First-principles data

| crystal | space group | system | theory | remark | result | lab value |
|---|---|---|---|---|---|---|
| Hf$_{4}$Se$_{7}$Te | Pm, No. 6 | S$_\text{Se}$ center (site 4 of 7), on 1 of 14 sublattice sites | PBE+D3(BJ) | - | unit-cell edge length a 6.456 Å; cell parameter along the b axis 3.718 Å; unit-cell parameter c 12.36 Å; average distance from the dopant site to its 3 nearest neighbors 2.543 Å; change in cell volume per atom -0.563 % | - |
| Mo$_{3}$TlTe$_{3}$ | P6$_{3}$/m, No. 176 | - | GGA-PBEsol | - | unit-cell edge length a 9.428 Å; unit-cell parameter c 4.553 Å; mass density 8.291 g/cm^3; mean NN distance 2.837 Å; shortest nearest-neighbor distance 2.629 Å | a = 9.44, c = 4.59 Å |
| Ba2CuO2Cl | R-3m | Zn substituting for Cu, 1 in 4 | GGA-PBEsol | - | unit-cell edge length a 4.242 Å; unit-cell parameter c 28.17 Å; average distance from the dopant site to its 2 nearest neighbors 1.817 Å; change in cell volume per atom 0.671 % | - |
| TiMoSi | Ima2, No. 46 | - | r²SCAN | - | unit-cell edge length a 4.949 Å; cell parameter along the b axis 6.018 Å; unit-cell parameter c 5.958 Å | - |
| NbMoAl6 | P4/mmm | - | GGA-PBE | - | unit-cell edge length a 3.831 Å; unit-cell parameter c 8.492 Å | - |
| BaSrTiSnO$_{6}$ | F$\bar{4}$3m, No. 216 | K$_\text{Ba}$ center, on 1 of 4 sublattice sites | DFT-LDA | - | unit-cell edge length a 7.933 Å; average distance from the dopant site to its 12 nearest neighbors 2.831 Å; change in cell volume per atom -0.517 % | - |
| Sn$_{5}$ZnO$_{6}$ | Pmm2, No. 25 | - | PBE+D3(BJ) | - | unit-cell edge length a 3.826 Å; cell parameter along the b axis 11.61 Å; unit-cell parameter c 4.713 Å; mass density 5.986 g/cm^3; mean NN distance 2.159 Å; avg. interlayer spacing 4.713 Å | - |
| In$_{2}$PAs | P3m1, No. 156 | Ge$_\text{P}$ center, dopant: Ge, 25% | GGA-PBE | - | unit-cell edge length a 4.301 Å; unit-cell parameter c 7.092 Å; average distance from the dopant site to its 4 nearest neighbors 2.637 Å; change in cell volume per atom 1.564 % | - |
| Si$_{2}$GeSn | P3m1, No. 156 | - | r²SCAN | - | unit-cell edge length a 4.070 Å; unit-cell parameter c 6.741 Å; mass density 4.251 g/cm^3; mean NN distance 2.433 Å; minimum interatomic distance excluding H atoms 2.361 Å | - |
| 4H-germanium | - | - | GGA-PBE | - | unit-cell edge length a 4.077 Å; unit-cell parameter c 13.33 Å | a = 3.99, c = 13.107 Å (4-layer polytype, powder X-ray diffraction refinement) |
| Ba$_{2}$OI$_{2}$ | Ibam, No. 72 | Se$_\text{I}$ center, dopant: Se, 25% | GGA-PBE | - | unit-cell edge length a 7.747 Å; cell parameter along the b axis 13.81 Å; unit-cell parameter c 6.847 Å; average distance from the dopant site to its 10 nearest neighbors 3.821 Å; change in cell volume per atom -3.178 % | - |
| AuCuFe$_{2}$Bi$_{2}$ | P$\bar{4}$m2, No. 115 | - | GGA-PBE | - | unit-cell edge length a 3.865 Å; unit-cell parameter c 7.568 Å; mass density 11.60 g/cm^3; mean NN distance 2.731 Å; shortest nearest-neighbor distance 2.665 Å | - |
| Ta$_{3}$NbC$_{4}$ | P4/mmm, No. 123 | - | GGA-PBE | - | unit-cell edge length a 3.164 Å; unit-cell parameter c 8.963 Å; mass density 12.65 g/cm^3; mean NN distance 2.232 Å; shortest nearest-neighbor distance 2.225 Å | - |
| SiGe | Imm2, No. 44 | Sb$_\text{Ge}$ center, on 1 of 16 sublattice sites | GGA-PBE | - | unit-cell edge length a 3.976 Å; cell parameter along the b axis 6.906 Å; unit-cell parameter c 6.920 Å; average distance from the dopant site to its 4 nearest neighbors 2.632 Å; change in cell volume per atom 1.659 % | - |
| alpha-elemental chromium | - | - | GGA-PBE | doubtful | unit-cell edge length a 2.846 Å | a = 2.885 Å (annealed, X-ray diffraction) |
| Ti2Mo2C3Si | P63/mmc | Hf substituting for Mo, 25% Hf | GGA-PBE | - | unit-cell edge length a 3.101 Å; unit-cell parameter c 22.94 Å; average distance from the dopant site to its 6 nearest neighbors 2.278 Å; change in cell volume per atom 2.267 % | - |
| NaInSe2 | R-3m | - | GGA-PBEsol | - | unit-cell edge length a 3.972 Å; unit-cell parameter c 20.90 Å; mass density 5.158 g/cm^3; mean NN distance 2.823 Å; shortest nearest-neighbor distance 2.762 Å | a = 3.972, c = 20.89 Å (powder, X-ray diffraction) |
| KNaTa2O6 | P4/mmm | Nb substituting for Ta, 1 in 6 | GGA-PBE | - | unit-cell edge length a 4.000 Å; unit-cell parameter c 8.037 Å; average distance from the dopant site to its 6 nearest neighbors 2.005 Å; change in cell volume per atom 0.158 % | - |
| ZrPtSi | F$\bar{4}$3m, No. 216 | - | GGA-PBEsol | - | unit-cell edge length a 6.068 Å | - |
| Li$_{3}$Bi (trilithium bismuthide) | P6$_{3}$/mmc, No. 194 | Sb$_\text{Bi}$ center, on 1 of 6 sublattice sites | GGA-PBEsol | - | unit-cell edge length a 4.745 Å; unit-cell parameter c 8.435 Å; average distance from the dopant site to its 11 nearest neighbors 2.910 Å; change in cell volume per atom -1.157 % | - |
| AuGaTe$_{2}$ | Cm, No. 8 | - | GGA-PBEsol | - | unit-cell edge length a 7.703 Å; cell parameter along the b axis 4.455 Å; unit-cell parameter c 7.483 Å; mass density 7.186 g/cm^3; mean NN distance 2.651 Å; mean interatomic distance between gallium and its 4 nearest neighbouring atoms 2.725 Å | - |
| SrAl$_{4}$ | I4/mmm, No. 139 | - | GGA-PBEsol | - | unit-cell edge length a 4.413 Å; unit-cell parameter c 11.20 Å; mass density 2.979 g/cm^3; mean NN distance 2.780 Å; shortest nearest-neighbor distance 2.592 Å | a = 4.46 Å (BaAl4 type (D1_3), X-ray diffraction), density 2.948 g/cm³ (X-ray density) |
| InAlGaBP$_{4}$ | Pm, No. 6 | - | GGA-PBE | - | unit-cell edge length a 6.608 Å; cell parameter along the b axis 3.804 Å; unit-cell parameter c 6.646 Å | - |
| CoNiCu | Imm2, No. 44 | - | GGA-PBEsol | - | unit-cell edge length a 2.468 Å; cell parameter along the b axis 3.525 Å; unit-cell parameter c 7.427 Å; mass density 9.311 g/cm^3; mean NN distance 2.455 Å; shortest nearest-neighbor distance 2.455 Å | - |
| hexagonal MnCoGe | P6$_{3}$/mmc, No. 194 | - | GGA-PBE | - | unit-cell edge length a 4.081 Å; unit-cell parameter c 5.132 Å; mass density 8.369 g/cm^3; mean NN distance 2.426 Å; shortest nearest-neighbor distance 2.356 Å | a = 4.067, c = 5.284 Å (neutron diffraction) |
| Ti$_{5}$S$_{8}$ | C2/m, No. 12 | - | GGA-PBEsol | - | unit-cell edge length a 11.45 Å; cell parameter along the b axis 6.733 Å; unit-cell parameter c 8.130 Å | - |
| double perovskite strontium magnesium molybdenum oxide | I4/m, No. 87 | - | GGA-PBEsol | - | unit-cell edge length a 5.539 Å; unit-cell parameter c 7.949 Å; mass density 5.332 g/cm^3; mean NN distance 2.062 Å; mean interatomic distance between strontium and its 12 nearest neighbouring atoms 2.790 Å | a = 5.571, c = 7.923 Å (298 K, neutron powder diffraction) |
| InGa$_{3}$S$_{4}$ | P3m1, No. 156 | Sn$_\text{Ga}$ center (site 1 of 3), on 1 of 12 sublattice sites | PBE+D3(BJ) | - | unit-cell edge length a 3.698 Å; unit-cell parameter c 15.68 Å; average distance from the dopant site to its 4 nearest neighbors 2.601 Å; change in cell volume per atom 1.784 % | - |
| KNi2Se2 | I4/mmm | - | GGA-PBEsol | - | unit-cell edge length a 3.876 Å; unit-cell parameter c 12.81 Å | a = 3.893, c = 13.316 Å (ThCr2Si2-type tetragonal, 15 K, neutron powder diffraction) |
| sinoite (disilicon dinitride oxide) | - | B$_\text{Si}$ center, on 1 of 12 sublattice sites | GGA-PBE | - | unit-cell edge length a 8.894 Å; cell parameter along the b axis 5.490 Å; unit-cell parameter c 4.860 Å; average distance from the dopant site to its 4 nearest neighbors 1.563 Å; change in cell volume per atom -2.527 % | - |
| Ag$_{3}$Al$_{4}$ | I4/mmm, No. 139 | Au$_\text{Ag}$ center (next to 12 Ag), dopant: Au, 16.7% | r²SCAN | - | unit-cell edge length a 2.848 Å; unit-cell parameter c 28.38 Å; average distance from the dopant site to its 12 nearest neighbors 2.921 Å; change in cell volume per atom 0.124 % | - |
| Hf6TaC7 | C2/m | - | GGA-PBE | - | unit-cell edge length a 10.84 Å; cell parameter along the b axis 3.267 Å; unit-cell parameter c 9.793 Å; conventional-cell β 95.75 deg | - |